Compound & Space group & System & Theory & Result & expt. \\
\hline
PbGe & No. 194 & - & DFT (PBEsol) & theoretical density 9.129 g/cc; avg. NN distance r$_{NN}$ 2.971 angstrom; lattice parameter a 3.883 angstrom; length of lattice vector c 7.797 angstrom; minimum distance from Pb to any other atom 2.971 angstrom & - \\
L12 PdFe$_{3}$ & - & ferromagnetic (111) planes stacked antiferromagnetically & DFT (PBE) & theoretical density 9.012 g/cc; avg. NN distance r$_{NN}$ 2.598 angstrom & - \\
Ge$_{2}$SeS & No. 123 & - & DFT (PBEsol) & theoretical density 5.242 g/cc; avg. NN distance r$_{NN}$ 2.727 angstrom; lattice parameter a 3.859 angstrom; length of lattice vector c 5.453 angstrom; average Ge-site bond length (6 nearest neighbors) 2.728 angstrom & - \\
gamma-tin nitride & - & - & DFT (PBEsol) & theoretical density 7.354 g/cc; avg. NN distance r$_{NN}$ 2.128 angstrom; lattice parameter a 9.064 angstrom; mean radius of the first coordination shell around the tin site 2.166 angstrom & density 7.42 g/cm³ (γ, spinel), a = 9.037 Å (powder, neutron diffraction) \\
HfSiN$_{2}$ & No. 187 & - & DFT (PBE) & theoretical density 9.603 g/cc; avg. NN distance r$_{NN}$ 2.114 angstrom; lattice parameter a 2.875 angstrom; length of lattice vector c 5.668 angstrom; average Si-site bond length (6 nearest neighbors) 2.037 angstrom & - \\
dhcp cobalt & No. 194 & - & DFT (PBE) & theoretical density 9.017 g/cc; avg. NN distance r$_{NN}$ 2.479 angstrom; lattice parameter a 2.491 angstrom; length of lattice vector c 8.078 angstrom; average Co-site bond length (12 nearest neighbors) 2.485 angstrom & Co (α): density 8.9 g/cm³ (293 K) \\
VTiO4 & Cmmm & - & DFT (PBE) & theoretical density 4.353 g/cc; avg. NN distance r$_{NN}$ 1.934 angstrom; lattice parameter a 6.513 angstrom; b lattice parameter 6.573 angstrom; length of lattice vector c 2.901 angstrom; average V-site bond length (6 nearest neighbors) 1.938 angstrom & - \\
cubic aluminum antimonide & - & (110)-plane biaxial strain: +3% & DFT (PBE) & theoretical density 3.923 g/cc; avg. NN distance r$_{NN}$ 2.716 angstrom; minimum first-shell distance around Al 2.716 angstrom; distance from Al to its farthest first-shell neighbor 2.756 angstrom; lattice strain perpendicular to the (110) planes -1.545 % & unstrained AlSb (F-43m): density 4.26 g/cm³ (300 K) \\